{"compound": "PtLi2Rb2O4", "space_group": "C2/m", "method": "mBEEF", "remark": "doubtful: the cell isn't fully relaxed", "cell volume per atom [Å³/atom]": 13.2}
{"compound": "WV4Zr", "space_group": "F-43m", "method": "PET-MAD-S 1.6 (machine-learned potential)", "cell volume per atom [Å³/atom]": 15.3}
{"compound": "AgAsO3", "space_group": "C2/m", "method": "GGA-PBEsol", "cell volume per atom [Å³/atom]": 12.2, "experiment": "AgAsO3 (Pca21): volume 13.57 Å³/atom (diffraction)"}
{"compound": "Nb2Zr2CO3", "space_group": "Cmmm", "method": "MACE-MPA-0 (machine-learned potential)", "remark": "doubtful: it relaxed to a cell whose proportions differ from the given one's by over 8%", "cell volume per atom [Å³/atom]": 12.0}
{"compound": "Co4MnEr", "space_group": "F-43m", "method": "HSE06", "cell volume per atom [Å³/atom]": 14.5}
{"compound": "Nb4Se3S", "space_group": "P-6m2", "system": "P = 5 GPa", "method": "PET-OMat-S (machine-learned potential)", "cell volume per atom [Å³/atom]": 17.0}
{"compound": "MgSe2", "space_group": "Pnnm", "method": "r²SCAN", "cell volume per atom [Å³/atom]": 23.2}
{"compound": "Ca2ScN3", "space_group": "Immm", "method": "LDA", "cell volume per atom [Å³/atom]": 13.0}
{"compound": "InSb3STe5", "space_group": "Cm", "method": "rVV10", "cell volume per atom [Å³/atom]": 32.4}
{"compound": "A15 GaV3", "system": "-1.5% equibiaxial strain in (001)", "method": "PET-MAD-S 1.6 (machine-learned potential)", "cell volume per atom [Å³/atom]": 13.4}
{"compound": "CaSr2O3", "space_group": "P-3m1", "system": "-0.5% equibiaxial strain in (0001)", "method": "rigid-ion Morse (force field)", "cell volume per atom [Å³/atom]": 15.7}
{"compound": "Ti2Pt2NiCuAl2", "space_group": "P-4m2", "system": "at 10 GPa", "method": "PET-OMat-S (machine-learned potential)", "cell volume per atom [Å³/atom]": 13.6}